According to DFT-PBEsol, Sr₄RhSbO₈ (C2/m) (uniaxial [010] strain of +1.5%) has a longest distance from Sb to its first shell of neighbours of 2.031 Å and a mean transverse strain of -0.296 %.

At the SevenNet-0 (machine-learned potential) level, Co₂Br₃I (P-6m2) shows an elastic constant C44 of 20.34 GPa and a Poisson's ratio (Hill average) of 0.371.

At the DFT-HSE06 level, wurtzite gallium arsenide shows a computed band gap of 1.32 eV. Experiment gives GaAs (phase not stated) a band gap of 1.42 eV (crystalline material).

According to MACE-MPA-0 (machine-learned potential), V3PdCd8 (P4/mmm) (remark: not the ground state) has a shear modulus (Hill average) of 25.40 GPa, a Young's modulus (Hill average) of 67.95 GPa, an elastic constant C11 of 88.49 GPa, an elastic constant C12 of 60.75 GPa, an elastic constant C13 of 60.74 GPa and an elastic constant C33 of 86.97 GPa.

According to PET-MAD-S 1.6 (machine-learned potential), Zr₂AlN MAX phase (+2.4% isotropic strain within the (0001) plane) has an energy relative to the unstrained cell of 15.91 meV/atom and a mean in-plane stress, positive in tension of 6.126 GPa.

At the DFT-PBEsol level, Ti₃Al₃C₅ (P6₃/mmc) (in the Hf₃Al₃C₅ lattice) shows a density of states within about 0.4 eV of the Fermi level of 0.154 states/eV per atom.

According to AM05, a 2D sheet of C (carbon) (uniaxial strain of +1% in the sheet plane, transverse to the shortest primitive vector) (remark: without LO-TO splitting) has a top optical phonon of 1576 cm-1.

At the DFT (LDA) level, beta-indium monoselenide (+0.8% isotropic strain within the (0001) plane) shows a volume of 28.3 Å³/atom.

According to GW (G0W0 from PBE), zinc-blende gallium phosphide (F-43m) has a computed band gap of 2.20 eV. Experiment gives it a band gap of 2.26 eV (approximate).

According to DFT-PBE, L12-ordered Fe₃Pt has a lowest optical phonon at the zone centre (negative if imaginary) of 127.1 cm⁻¹.

At the DFT-PBE level, Ti3Mn3Sn2 (P-6m2) (remark: doubtful) shows a volume of 16.5 Å³/atom.

According to DFT-PBEsol, MnCoP (P-62m) (remark: doubtful) has a spin polarisation near the Fermi level of -20.90 %.

According to DFT-PBEsol, fluorite-type PtSn₂ (Fm-3m) has a volume of 22.4 Å³/atom. In the lab, PtSn2 (Fm-3m) shows a volume of 22.19 Å³/atom (diffraction).

At the DFT-PBE level, GaAlSb₂ (Cm) ([100]–[010] shear strain: +6.75%) shows a mean electron mass of 0.03 m_e.

At the r²SCAN+rVV10 level, WReTe4 (P21/m) (at 6 GPa) shows a density of states within about 0.4 eV of the Fermi level of 0.374 states/eV per atom.

At the DFT-PBE level, Ag₅In₃Sb₄ (Pmm2) shows an energy of formation of 0.09 eV/atom.

At the DFT-PBE level, GeBiGaS₄ (I-4m2) (0.5 GPa) shows a volume of 22.2 Å³/atom.

According to DFT-PBE, Cd₅S₂SeTe₂ (I-4m2) (uniaxial [001] strain of +1.2%) has a mean transverse strain of -0.470 %.

At the DFT-PBEsol level, wurtzite mercury telluride (in the CdTe lattice) shows a shear modulus (Hill average) of 13.41 GPa, a Young's modulus (Hill average) of 36.53 GPa, an elastic constant C11 of 62.95 GPa, an elastic constant C12 of 38.57 GPa, an elastic constant C13 of 29.72 GPa and an elastic constant C33 of 75.01 GPa. When unstrained HgTe (F-43m) is measured, the shear modulus is 14.7 GPa and the Young's modulus is 39.4 GPa (290 K, Hill average from single-crystal stiffnesses).

According to DFT-PBEsol, 2H-YCuO₂ (P6₃/mmc) has a volume of 15.0 Å³/atom.

At the PET-OMat-S (machine-learned potential) level, YInB₂N₄ (Cm) shows a volume of 12.8 Å³/atom.

According to DFT-r2SCAN, Pb2FeNbO6 (P4/mmm) (remark: not the ground state) has a density of states within about 0.2 eV of the Fermi level of 0.103 states/eV per atom, a spin polarisation near the Fermi level of -57.55 % and a largest spin moment on one atom of 4.071 μB. In the lab, PbFe0.5Nb0.5O3 (alloy, rhombohedral perovskite, R3) shows an ordered moment of 2.55 μB (polycrystal, for Fe, 4.2 K, neutron diffraction).

According to revPBE, Pb₂ZrTiO₆ (PZT 50/50) (R3m) (remark: doubtful: it includes the strain energy of another functional's geometry) has an energy relative to the Pmm2 structure of 10.99 meV/atom.

According to DFT (LDA), CsRbMg₂Cl₆ (P-6m2) has a volume of 25.3 Å³/atom.

According to PET-OMat-S (machine-learned potential), MnFe₆Co (P4/mmm) (P4/mmm ordering, 0% unlike pairs) has a volume of 11.3 Å³/atom.

According to DFT-PBE, vacancy-ordered double perovskite potassium hexachlorotitanate (uniaxial [110] strain of -0.8%) has a computed band gap of 2.08 eV.

At the DFT-PBE level, Mg₄Zn₃O₇ (R3m) (4 GPa) shows a hole mass (harmonic mean over directions) of 1.224 m_e.

At the DFT-PBE level, W₃MoO₁₂ (P4mm) (4 GPa) shows a computed band gap of 0.45 eV.

At the EAM (force field) level, L12 Ni₃Pd shows a longitudinal speed of sound in a polycrystal of 4.965 km/s, a transverse speed of sound in a polycrystal of 2.533 km/s and an elastic Debye temperature of 368.9 K.

At the DFT-PBE level, TaZn₂ (Fd-3m) (uniaxial [111] strain of +0.5%) shows a volume of 14.9 Å³/atom.

According to DFT-r2SCAN, W₄S₃Se₅ (P3m1) (P3m1 ordering, 15% unlike pairs) (remark: doubtful: it includes the strain energy of another functional's geometry) has an energy of formation of -0.69 eV/atom.

At the DFT (LDA) level, Zr₂InC MAX phase shows a density of states within about 0.2 eV of the Fermi level of 0.296 states/eV per atom.